[r2SCAN] Li2Pd(CO3)2 (P-1), no spin: D_calc = 3.25 g/cc, E_coh = 5.15 eV atom⁻¹
[HSE06+D3] tetragonal KCuF3 (I4/mcm): E_form = -2.33 eV atom⁻¹
[HSE06] ordered Ba0.5Ca0.5SiN2 (P21): calculated band gap E_g = 4.14 eV
[r2SCAN] V5GeB2 (I4/mcm): total magnetic moment per atom = 0.00 μ_B/atom
[r2SCAN+rVV10] NaYCu2O4 (P4/mmm): E_form = -1.94 eV atom⁻¹
[r2SCAN+rVV10] CsScSe2 (C2/c) (remark: the crystal is unstable): energy cost of selenium loss to the elemental solid = 1.66 eV per Se atom
[HSE06] RaBa3Ta2O9 (P-3m1): calculated band gap E_g = 4.67 eV
[r2SCAN+rVV10] RbAg2NbS4 (Ama2): total magnetic moment per atom = 0.00 μ_B/atom
[r2SCAN+rVV10] ClF5 (Cmc21): atomic volume = 13.3 A^3/atom
[r2SCAN] pyrochlore Y2Ti2O7: D_calc = 4.98 g/cc, decomposition energy ΔE_d (compound minus competing phases) = 9 meV per atom, E_coh = 7.05 eV atom⁻¹; vs experiment: density = 5.03 g/cm³ (pyrochlore, directly measured density)
[r2SCAN] KCuMoS4 (P4/n): D_calc = 2.98 g/cc, decomposition energy ΔE_d (compound minus competing phases) = 8 meV per atom, E_coh = 4.01 eV atom⁻¹
[r2SCAN+U fit to orders] K2FeVBr6 (P21/c), transition: Curie: Curie-Weiss temperature from energy mapping = 28 K, magnon band width W_mag (fit to spin configurations) = 9 meV, magnon stiffness by total-energy mapping analysis = 20 meV Å²
[r2SCAN+rVV10] Na2RuTaO6 (P21/c): maximum local magnetic moment = 1.45 μB, magnetization = 0.00 T, energy gain of the FM state over the most stable alternative spin configuration = -120 meV per magnetic atom
[PBE] RbAuO2 (Cmcm): atomic volume = 23.1 A^3/atom; vs experiment: volume = 20.89 Å³/atom (diffraction)
[HSE06+D3] Pd2IBr3 (C2): atomic volume = 26.2 A^3/atom
[HSE06] Ba3Lu4O9 (C2/m): E_form = -3.19 eV atom⁻¹